Formula & Symmetry & System & Functional & Remark & Result & measured \\
\hline
Bi7BePd16 & P-1 & - & GGA-PBEsol & - & shear modulus 24 GPa; Young's modulus 67 GPa & - \\
Au3Ag2Rb & P6/mmm & - & r²SCAN & - & energy of formation -0.16 eV/atom & - \\
SnGe6As2 & P-3m1 & - & r2SCAN+rVV10 & - & density 5.64 g/cm³; energy above competing phases 146 meV/atom; cohesive energy 3.66 eV/atom; states at Fermi level 0.38 per eV per atom & - \\
BiZrTh & P4/nmm & - & r2SCAN+rVV10 & - & volume 28.0 Å³/atom & - \\
β-sodium vanadium trioxide & Pnma & - & r2SCAN+U & - & computed least direct gap 3.08 eV & NaVO3 (C2/c): band gap = 3.1 eV (powder, 295 K, diffuse reflectance) \\
Gd3SiO5N & Cmc21 & - & r²SCAN & - & volume 13.6 Å³/atom & - \\
Ag2ZnBr4 & Fd-3m & - & r²SCAN & - & volume 26.6 Å³/atom & - \\
Sc11AcTe12 & C2/m & non-spin-polarized & r2SCAN+rVV10 & - & energy of formation -1.34 eV/atom & - \\
Cr7Rb3O12 & C2/m & - & r²SCAN & the magnetic order is undecided & net moment 0.00 μB/atom & - \\
Zr31BiO64 & I-4m2 & - & r²SCAN & - & net moment 0.00 μB/atom & - \\
LuYAl2O6 & Pmc21 & - & HSE & - & computed least direct gap 7.66 eV; computed band gap with spin-orbit coupling 7.54 eV & - \\
VP2O7 & P-1 & - & r2SCAN+U & - & bulk modulus 44 GPa & - \\